Computed values

2H-WSe$_{2}$
functional: HSE06@PBE
computed band gap: 1.26 eV
experimental value: band gap 1.22 eV (indirect)

orthorhombic NiPtSi$_{2}$ (Pmn2$_{1}$), Pm site ordering, fraction of unlike pairs = 100%
functional: DFT-PBE
computed band gap: 0.00 eV

PbGa2ZrO6 (R32)
functional: MACE-MPA-0 (machine-learned potential)
cell volume per atom: 11.8 Å3/atom

rock-salt GdP
functional: DFT-PBE
computed band gap: 0.00 eV

trigonal Bi$_{6}$TeSe$_{5}$ (P3m1), biaxial ε$_{∥}$ = -0.5%, (0001) plane
functional: PBE+D3(BJ)
cell volume per atom: 29.7 Å3/atom

rock-salt ZnTe (Fm$\bar{3}$m)
functional: DFT (LDA)
cell volume per atom: 22.3 Å3/atom
experimental value: ZnTe (F-43m): volume 28.08 Å³/atom (diffraction)

tetragonal CrTiN$_{2}$ (P4/mmm)
functional: DFT-PBEsol
cell volume per atom: 8.9 Å3/atom

monoclinic AlGa$_{3}$B$_{2}$N$_{6}$ (Cm), P = 2.5 GPa
functional: DFT-r2SCAN
computed lowest direct band-gap energy E$_{dir}$: 2.131 eV

B1 PbTe
functional: DFT-PBEsol
remark: without LO-TO splitting
ω$_{max}$(Γ): 45 cm^-1
experimental value: highest zone-centre phonon 25.81 cm⁻¹ (rocksalt, single crystal, 100 K, inelastic neutron scattering)

MnFe2CoNi8 (P4/mmm), -3% uniaxial strain along [001]
functional: DFT-PBE
cell volume per atom: 11.1 Å3/atom

rhombohedral AgLiCl$_{2}$ (R$\bar{3}$m), [0001] axis strained uniaxially by -2%
functional: DFT-PBE
directionally averaged hole effective mass (harmonic mean): 1.083 m0
strain-induced change in total energy: 0.981 meV atom⁻¹
uniaxial stress (+ tensile, − compressive): -0.667 GPa

trigonal ZnMgO$_{2}$ (P3m1)
functional: DFT-PBEsol
a: 3.263 Å
c: 15.44 Å
ρ: 4.258 g/cc
mean distance to the closest neighbouring atom: 1.973 Å
min. O–1NN distance: 1.962 Å
maximum distance from O to its first-shell neighbors: 1.993 Å